Crystal  Space group  System  measured  Theory  Remark  Result
rhombohedral KGdTe2  R-3m, rhombohedral  [1-100] axis strained uniaxially by +1.5%  unstrained KGdTe2 (R-3m): a = 4.497, c = 24.433 Å (diffraction)  DFT (PBEsol)  -  unit-cell edge length c 24.15 Å; ρ 5.341 g cm⁻³; mean NN distance 3.190 Å; shortest Te–X distance (X in the first shell) 3.093 Å; longest center-to-vertex distance in the Te coordination polyhedron 3.487 Å; mean strain normal to the load axis -0.415 %
trigonal ZrSnPtS6  P3m1, trigonal  -  -  HSE06+D3  -  theoretical minimum direct band gap 2.073 eV
hexagonal ScAgZn4  P63mc, hexagonal  -  -  r2SCAN+SOC  -  V/N 15.8 Å³/atom
monoclinic BaNaBiTe3  P21/m, monoclinic  -  -  DFT (r2SCAN)  -  conduction-band effective mass 0.29 m_e
monoclinic MgBeMn2Te4  Cm, monoclinic  [010] axis strained uniaxially by +1.5%  -  PBEsol+DMFT  -  maximum dynamically screened moment of a d shell in the paramagnetic state 4.754 μ_B; maximum equal-time d-shell moment 4.780 μ_B
tetragonal Nb8Rh  I4/mmm, tetragonal  -  -  rVV10  -  enthalpy of formation -0.14 eV/atom
orthorhombic Ga5N2P2As  Imm2, orthorhombic  [010] axis strained uniaxially by -1%  -  GW (G0W0 from r2SCAN)  -  theoretical minimum direct band gap 1.354 eV
rhombohedral CsHgN3O6  R3, rhombohedral  -  -  MACE-MPA-0 (machine-learned potential)  -  lowest optical phonon frequency at Γ (imaginary shown as negative) 30.23 cm⁻¹
monoclinic Al4Ge4Te3S  Pm, monoclinic  -  -  r2SCAN+D3(BJ)  -  ρ 4.219 g cm⁻³; mean NN distance 2.472 Å; unit-cell parameter a 6.873 Å; unit cell dimension b 3.982 Å; unit-cell edge length c 11.91 Å; β (conventional cell) 100.9 °
rhombohedral Zr2WTi2C5  R-3m, rhombohedral  at 8 GPa  -  r2SCAN+D3(BJ)-ATM+SOC  -  average DOS within approximately ±0.4 eV of the Fermi level 0.226 states/eV per atom
tetragonal La2Ni4ZnGa3  P-4m2, tetragonal  [110] axis strained uniaxially by +1.2%  -  DFT (r2SCAN)  doubtful  strain energy E_s -0.130 meV atom⁻¹
hexagonal Mo4AlRuN2  P-6m2, hexagonal  [11-20] axis strained uniaxially by -0.5%  -  DFT (PBEsol)  -  average DOS within approximately ±0.2 eV of the Fermi level 0.628 states/eV per atom; strain energy E_s 0.162 meV atom⁻¹; stress along the uniaxial loading direction (positive for tension) -1.061 GPa
triclinic C15H30InN3O3S3  P-1, triclinic  -  -  HSE12  -  theoretical minimum direct band gap 5.294 eV
orthorhombic Cu4ZnCdAl2Te8  Amm2, orthorhombic  biaxially strained by +1% in the (001) plane  -  TASK  -  theoretical energy band gap 0.00 eV
infinite-layer SrCuO2  P4/mmm  at 8 GPa  -  HSE12s+SOC  -  V/N 12.3 Å³/atom
Co2FeSi  P42/mmc  -  -  DFT (PBEsol)  -  V/N 10.6 Å³/atom
ZrVS2  Pmma  -  -  SevenNet-l3i5 (machine-learned potential)  -  B_0 151 GPa
Nb6MnIn  Pm-3  -  -  hybrid DFT (HSE06)  -  enthalpy of formation 0.22 eV/atom
orthorhombic Sr2Bi2S7  Imma, orthorhombic  -  -  DFT (PBEsol)  -  theoretical energy band gap 0.00 eV
orthorhombic Ir3Rh3Al2  Pmmm, orthorhombic  -  -  MACE-MPA-0 (machine-learned potential)  -  enthalpy of formation -0.40 eV/atom
tetragonal TaPd8  I4/mmm, tetragonal  -  -  DFT (r2SCAN)  -  average DOS within approximately ±0.2 eV of the Fermi level 0.699 states/eV per atom; arithmetic mean of the Voigt and Reuss shear moduli 67.62 GPa; Hill Young's modulus E_H 182.2 GPa; elastic stiffness coefficient c11 313.0 GPa; elastic stiffness coefficient c12 112.9 GPa; elastic stiffness coefficient c13 172.5 GPa
cubic RhBiSe  P213, cubic  +3% (111) biaxial strain, out-of-plane dimension fixed  -  SevenNet-l3i5 (machine-learned potential)  -  strain energy E_s 25.01 meV atom⁻¹; mean in-plane normal stress in the tension-positive convention 5.752 GPa
tetragonal BaNiPb3  I4mm, tetragonal  -  -  DFT (LDA)  -  average DOS within approximately ±0.2 eV of the Fermi level 0.376 states/eV per atom
rhombohedral SrPtBr6  R-3, rhombohedral  -  -  DFT (PBEsol)  -  enthalpy of formation -1.08 eV/atom
rhombohedral Rb2KAg3Sb2  R-3m, rhombohedral  biaxially strained by +1% in the (10-10) plane  -  evGW@r2SCAN  -  theoretical energy band gap 2.10 eV
triclinic C3H5NTe2  P-1, triclinic  -  -  HSE06+D3(BJ)  -  enthalpy of formation 0.12 eV/atom
monoclinic Ca2Sn4Se3S3  P2/m, monoclinic  -  -  DFT (PBEsol)  -  theoretical minimum direct band gap 0.230 eV
MgHfPtZn  P-42m  -  -  DFT (r2SCAN)  doubtful  energy relative to the F-43m ordering 24.24 meV atom⁻¹
MnB4  Pnnm  +2.25% uniaxial strain along [100], other dimensions held  -  DFT (r2SCAN)  -  average DOS within approximately ±0.2 eV of the Fermi level 0.118 states/eV per atom; spin polarization near E_F -19.67 %; maximum spin magnetic moment on a single atom 0.710 μ_B; strain energy E_s 5.873 meV atom⁻¹; stress along the uniaxial loading direction (positive for tension) 11.67 GPa
Pd5SnTe2  I4/mmm  -2% biaxial strain in the (001) plane  -  rev-vdW-DF2  -  V/N 19.4 Å³/atom
Pt7Si  Fm-3m  -  -  PET-OMAD-S (machine-learned potential)  -  enthalpy of formation -0.18 eV/atom
orthorhombic Nb5In3  Cmmm, orthorhombic  -  -  PET-OMAD-S (machine-learned potential)  -  arithmetic mean of the Voigt and Reuss shear moduli 52.76 GPa; Hill Young's modulus E_H 140.7 GPa; Poisson's ratio ν_H in the Hill approximation 0.334; speed of sound (longitudinal, polycrystalline) 4.846 km/s; v_t (polycrystal) 2.421 km/s; θ_D from the mean sound velocity 304.9 K